DFT results

Q: What does HSE06@PBE give for NaAsH2 (Cm)?
A: The computed direct gap Eg,dir is 2.229 eV.

Task: estimate the DFT (r2SCAN) result for GaAlS2Se (Cm) (+1% biaxial (100) strain at constant perpendicular cell length).
Answer: computed direct gap Eg,dir 2.490 eV

Q: What does hybrid DFT (HSE06) give for chalcostibite CuSbS2 (Pnma) (-2.4% uniaxial strain along [010], other dimensions held)?
A: The computed direct gap Eg,dir is 1.924 eV, the strain energy per atom is 4.035 meV per atom and the uniaxial stress σ (positive in tension) is -2.643 GPa.
Experiment gives unstrained CuSbS2 (Pnma) a smallest direct gap of 1.6 eV (300 K, optical absorption).

Q: What does hybrid DFT (HSE06) give for MgY2ZrN4 (I-42m)?
A: The computed direct gap Eg,dir is 3.301 eV, the hole effective mass (harmonic mean over directions) is 1.442 m0, the shear modulus (VRH average) is 40.48 GPa, the aggregate Young's modulus Y (VRH) is 109.2 GPa, the elastic stiffness c11 is 151.3 GPa and the elastic stiffness c12 is 102.6 GPa.

Task: estimate the DFT-LDA result for TeI3 (Cm).
Answer: computed direct gap Eg,dir 1.217 eV

Q: What does DFT (r2SCAN) give for Sr2Sn (Fm-3m)?
A: The computed direct gap Eg,dir is 0.711 eV.

Q: What does hybrid DFT (HSE06) give for NaLiTa2S4 (P-3m1) (-1% biaxial strain in the (0001) plane)?
A: The computed direct gap Eg,dir is 2.071 eV, the strain energy per atom is 2.538 meV per atom and the mean in-plane normal stress in the tension-positive convention is -2.499 GPa.

Q: What does DFT-LDA give for Cd3Zn2Se2Te3 (Imm2) (-2% biaxial strain in the (010) plane)?
A: The computed direct gap Eg,dir is 0.493 eV.

Task: estimate the DFT (r2SCAN) result for KGeO6I (P312) (-1.2% strain applied along the [1-100] axis).
Answer: computed direct gap Eg,dir 3.621 eV

Q: What does hybrid DFT (HSE06) give for Al3BN2P2 (P-4m2) (+0.8% biaxial strain parallel to (001))?
A: The computed direct gap Eg,dir is 1.260 eV, the strain energy per atom is 1.214 meV per atom and the mean in-plane normal stress in the tension-positive convention is 1.878 GPa.

Task: estimate the hybrid DFT (HSE06) result for Li2AgAuSnS4 (I222).
Answer: computed direct gap Eg,dir 2.013 eV

Q: What does hybrid DFT (HSE06) give for HgZn3Se2Te2 (Cm)?
A: The computed direct gap Eg,dir is 0.972 eV.

Q: What does AM05 give for Sn3Si11 (R3m) (remark: doubtful: the gap is so narrow that the bands may be crossed or inverted)?
A: The computed direct gap Eg,dir is 0.263 eV.

Task: estimate the HISS result for Ga5P2Sb3 (I-4m2).
Answer: computed direct gap Eg,dir 1.114 eV
Experimentally, GaP0.40Sb0.60 (alloy, zinc blende, F-43m) has a band gap of 1.04 eV (film, 300 K, spectroscopic ellipsometry).

Q: What does GW (G0W0 from PBE) give for RbScGeCl6 (P312) (-0.75% biaxial strain parallel to (10-10))?
A: The computed direct gap Eg,dir is 5.790 eV.

Q: What does B3LYP give for MgCd2Hg2Te5 (R3m) (-1% biaxial strain parallel to (0001)) (remark: doubtful: the k-mesh, or the interpolation on it, may be too coarse)?
A: The computed direct gap Eg,dir is 1.165 eV.

Q: What does r2SCAN50 give for Cs2YbCl4 (I4/mmm) (+1.5% biaxial strain parallel to (001))?
A: The computed direct gap Eg,dir is 6.951 eV, the strain energy per atom is 2.293 meV per atom and the mean in-plane normal stress in the tension-positive convention is 0.650 GPa.

Q: What does LC-ωPBE give for zinc-blende CdTe (F-43m) (+2% biaxial strain in the (111) plane)?
A: The computed direct gap Eg,dir is 5.807 eV.
When unstrained CdTe (F-43m) is measured, the band gap is 1.44 eV (298 K).

Q: What does GW (G0W0 from HSE06) give for LaTeCl (P4/nmm)?
A: The computed direct gap Eg,dir is 1.450 eV.

Task: estimate the r2SCANh result for NbRuSb half-Heusler.
Answer: computed direct gap Eg,dir 2.352 eV

Task: estimate the DFT (r2SCAN) result for Zn2PCl2 (C2/m) (in the Hg2PCl2 lattice).
Answer: computed direct gap Eg,dir 2.599 eV

Task: estimate the DFT (PBEsol) result for K5AuI4 (I4/mmm).
Answer: computed direct gap Eg,dir 3.094 eV

Task: estimate the hybrid DFT (HSE06) result for LiCuGa2Se2S2 (C2) (-1.2% biaxial strain parallel to (010)).
Answer: computed direct gap Eg,dir 2.549 eV, strain energy per atom 1.328 meV per atom and mean in-plane normal stress in the tension-positive convention -0.862 GPa

Task: estimate the r2SCAN0 result for Ca2Al2Se5 (Ima2).
Answer: computed direct gap Eg,dir 2.422 eV